We ran HSE06 hybrid DFT on MgZnTe2 [Pmc21] and found that its V/N is 31.4 Å3/atom.
When TiSnO4 [I41md] is calculated with PET-MAD-S 1.6 (machine-learned potential), the V/N is 11.3 Å3/atom.
When Sn2SiGe2 [R3m] (at 4 GPa) is calculated with PET-OMat-S (machine-learned potential), the V/N is 26.0 Å3/atom.
We ran EAM (force field) on Pd2PtAg [P4/mmm] and found that its V/N is 15.2 Å3/atom.
We ran PET-OMat-S (machine-learned potential) on La3Zn [P4/mmm] and found that its V/N is 31.7 Å3/atom.
We ran DFT (PBEsol) on AuIrSe2 [R-3m] and found that its V/N is 21.9 Å3/atom.
We ran MACE-MPA-0 (machine-learned potential) on YLuTa2O8 [C2] and found that its V/N is 12.3 Å3/atom.
We ran SevenNet-0 (machine-learned potential) on Zn4InGaO7 [P63/mmc] ((11-20)-plane biaxial strain: -1.2%) and found that its V/N is 12.2 Å3/atom.
We ran DFT (PBEsol) on Zn2AsBr [I-42d] and found that its V/N is 24.4 Å3/atom.
When SrGa3Al4 [P4/mmm] is calculated with r2SCAN meta-GGA, the V/N is 20.1 Å3/atom.
We ran r2SCAN meta-GGA on BaSrCo2Ga2Sn4 [Amm2] and found that its V/N is 23.2 Å3/atom.
We ran optB86b-vdW on Be4SO3 [Amm2] ((001)-plane biaxial strain: -2%) and found that its V/N is 8.7 Å3/atom.
When Mg4CuAg3Al4 [P2/m] is calculated with SevenNet-0 (machine-learned potential), the V/N is 17.9 Å3/atom.
When CaSnN2 [P4/nmm] is calculated with PET-MAD-S 1.6 (machine-learned potential), the V/N is 15.7 Å3/atom.
When MoWO3 [R3c] is calculated with HSE06 hybrid DFT, the V/N is 10.3 Å3/atom.
We ran r2SCAN+SOC on Ti2WC2 [R3m] and found that its V/N is 11.6 Å3/atom.
When K3RbBeAs2 [R3m] is calculated with SevenNet-l3i5+D3(BJ) (machine-learned potential), the V/N is 34.6 Å3/atom.
We ran optB88-vdW on Sn6SiC [P3m1] and found that its V/N is 29.8 Å3/atom.
When TiMo [Cmmm] is calculated with SCAN+rVV10, the V/N is 15.7 Å3/atom.
We ran DFT (PBEsol) on Ga4AlAsSb4 [R3m] and found that its V/N is 27.5 Å3/atom.
We ran r2SCAN meta-GGA on Cs3Bi2Br9 perovskite ((0001)-plane biaxial strain: -3%) and found that its V/N is 38.2 Å3/atom. When unstrained Cs3Bi2Br9 (P-3m1) is measured, the volume is 38.79 Å³/atom (diffraction).
We ran SevenNet-0 (machine-learned potential) on Hf2CB [P4/nmm] and found that its V/N is 13.2 Å3/atom.
We ran r2SCAN+rVV10+SOC on K2Pd2PtTe4 [C2/m] and found that its V/N is 29.4 Å3/atom.
We ran DFT-LDA on LiTaOsSn [F-43m] and found that its V/N is 15.2 Å3/atom.